Calculated properties

1. CsCl-type thallium bromide: r²SCAN+rVV10 calculated lowest direct bandgap 2.17 eV; vs experiment: smallest direct gap = 3.05 eV (optical)
2. wolframite indium niobate: r²SCAN calculated lowest direct bandgap 3.89 eV